DFT-LDA predicts that hexagonal TiFe6Ge6 (space group P6/mmm) has a density of states within about 0.4 eV of the Fermi level of 1.048 states/eV per atom, a spin polarisation near the Fermi level of -33.36 % and a largest spin moment on one atom of 1.364 μB. In experiments on it, the ordered moment is 1.68 μB (for Fe, 2 K, powder neutron diffraction).
r2SCAN+rVV10 gives trigonal Sn3Pb3C4Ge2 (space group P3m1) a density of states within about 0.4 eV of the Fermi level of 0.200 states/eV per atom.
DFT-LDA gives CuNiS2 (space group P-6m2) a density of states within about 0.4 eV of the Fermi level of 0.767 states/eV per atom and a largest spin moment on one atom of 0.000 μB.
GGA-PBEsol predicts that yavapaiite-type BaMoP2O8 (+1.6% biaxial strain in the (001) plane, other dimensions held) (remark: doubtful) has a density of states within about 0.4 eV of the Fermi level of 0.238 states/eV per atom and a spin polarisation near the Fermi level of 99.06 %.
GGA-PBEsol gives CdCu3O4 (space group Cm) a density of states within about 0.4 eV of the Fermi level of 0.860 states/eV per atom.
rev-vdW-DF2 gives FeCl2 (space group C2/m) (remark: not the ground state; doubtful) a density of states within about 0.4 eV of the Fermi level of 0.932 states/eV per atom.
GGA-PBEsol gives monoclinic Zr4GeSb7 (space group Pm) (+0.8% biaxial strain in the (001) plane) a density of states within about 0.4 eV of the Fermi level of 0.311 states/eV per atom, an energy relative to the unstrained cell of 1.813 meV/atom and a mean in-plane stress, positive in tension of 1.589 GPa.
r2SCAN meta-GGA gives TaNb2N3 (space group P-62m) a density of states within about 0.4 eV of the Fermi level of 0.174 states/eV per atom.